DFT results

MgGe$_2$TiTe$_5$ [No. 156] by rev-vdW-DF2 => magnetic moment per atom 0.0 μB per atom
NbMoTe$_4$ [No. 187], under uniaxial strain of -4.5% in the [11-20] direction by GGA-PBE => DOS within ~0.2 eV of E$_F$ 0.553 states/eV per atom
fcc Au by GGA-PBEsol => mean atomic volume 17 A^3/atom; vs experimental value: volume 16.88 Å³/atom (293 K, diffraction)
Mg$_4$GeSiO$_8$ [No. 156], under uniaxial strain of +1.6% in the [0001] direction by rigid-ion Morse (force field) => strain energy 2.427 meV/atom, uniaxial normal stress (compression negative) 4.404 GPa
Fe3Ge [Pm-3m] by BLYP => magnetic moment per atom 1.8 μB per atom; vs experimental value: saturation moment per atom 1.65 μB (cubic)
Pb7CaZr8O24 [Pm-3m] by MACE-MPA-0 (machine-learned potential) => formation energy per atom -2.6 eV atom⁻¹
EuCd$_2$As$_2$ [No. 164] by GGA-PBEsol (remark: doubtful) => DOS within ~0.2 eV of E$_F$ 0.279 states/eV per atom, near-E$_F$ spin polarization 85.66 %
W$_2$MoSe$_9$ [No. 65] by GGA-PBE => mass density 4.950 g/cc, avg. NN distance r$_{NN}$ 2.473 Å, lattice parameter a 9.622 Å, unit-cell parameter b 16.65 Å, cell parameter along the c axis 4.917 Å, average distance from the Se site to its 2 nearest neighbors 2.484 Å
Mo$_2$CoNiSi$_2$ [No. 166] by GGA-PBEsol => lattice parameter a 3.975 Å, cell parameter along the c axis 18.70 Å, mass density 7.120 g/cc, avg. NN distance r$_{NN}$ 2.373 Å, shortest Co nearest-neighbour distance 2.379 Å, maximum distance from Co to its first-shell neighbors 2.414 Å
InGaAsSb [No. 25], biaxially strained by +1.5% in the (001) plane by GGA-PBEsol => strain energy 2.882 meV/atom, mean in-plane stress σ$_∥$ (positive = tensile) 1.098 GPa
Ba$_2$AlTaO$_6$ [No. 123] by GGA-PBEsol => mean atomic volume 13 A^3/atom
rutile MgF$_2$, biaxially strained by -3.6% in the (001) plane by GGA-PBEsol => strain energy 17.23 meV/atom, mean in-plane stress σ$_∥$ (positive = tensile) -7.287 GPa